Computed values

At the GGA-PBE level, a freestanding sheet of ordered InTe0.5Se0.25S0.25 (uniaxial strain of +0.75% parallel to the shortest primitive vector) shows an a of 4.214 Å, a b lattice parameter of 7.222 Å, an average nearest-neighbor distance of 2.728 Å, a geometric thickness (center to center of the outermost atoms) of 5.502 Å, a minimum distance from Se to its nearest neighbors of 2.718 Å and a maximum distance from Se to its first-shell neighbors of 2.723 Å.
According to rev-vdW-DF2, NiP2Se6Sn [C2] has an a of 6.485 Å, a b lattice parameter of 11.27 Å, a lattice constant c of 6.926 Å, a density of 4.898 g cm⁻³, an average nearest-neighbor distance of 2.349 Å and a β (conventional cell) of 107.1 deg.
According to GGA-PBE, MnFe6Co [P4/mmm] (P4/mmm order with 0% unlike pairs) has an a of 5.672 Å, a lattice constant c of 2.827 Å, a density of 8.197 g cm⁻³ and an average nearest-neighbor distance of 2.450 Å.
According to rev-vdW-DF2, ordered W0.25Mo0.75Te2 [P-6m2] (uniaxial [0001] strain of +2%) has an a of 3.530 Å, a lattice constant c of 28.71 Å, a density of 7.999 g cm⁻³, an average nearest-neighbor distance of 2.734 Å, a minimum distance from Mo to its nearest neighbors of 2.732 Å and a maximum distance from Mo to its first-shell neighbors of 2.733 Å.
At the GGA-PBE level, FePtGe2 [P21] (+2.4% biaxial strain in the (001) plane) shows an a of 4.905 Å, a b lattice parameter of 4.823 Å, a lattice constant c of 5.126 Å, a density of 10.85 g cm⁻³, an average nearest-neighbor distance of 2.433 Å and a minimum distance from Fe to its nearest neighbors of 2.403 Å.
In experiments on unstrained Te (A8, P3121), the density is 6.23 g/cm³ (X-ray). In experiments on unstrained Te (hexagonal, P3121), a = 4.457, c = 5.927 Å. At the PBE+D3(BJ) level, trigonal Te ((0001)-plane biaxial strain: +1%) shows an a of 4.345 Å, a lattice constant c of 5.905 Å, a density of 6.585 g cm⁻³ and an out-of-plane strain normal to (0001) of -0.777 %.
According to GGA-PBE, O4ScTa [Cmmm] ((001)-plane biaxial strain: -3.6%) has an a of 6.478 Å, a b lattice parameter of 6.690 Å, a lattice constant c of 3.211 Å, a density of 6.918 g cm⁻³, an average nearest-neighbor distance of 1.989 Å and a minimum distance from O to its nearest neighbors of 1.930 Å.
In the lab, NaS (P63/mmc) shows a = 4.494, c = 10.228 Å (X-ray rotation and powder photographs) and a density of 2.05 g/cm³ (β, Li2O2 type). According to GGA-PBEsol, β-NaS [P63/mmc] has an a of 4.456 Å, a lattice constant c of 10.04 Å, a density of 2.118 g cm⁻³, an average nearest-neighbor distance of 2.512 Å, a minimum distance from Na to its nearest neighbors of 2.790 Å and a maximum distance from Na to its first-shell neighbors of 2.944 Å.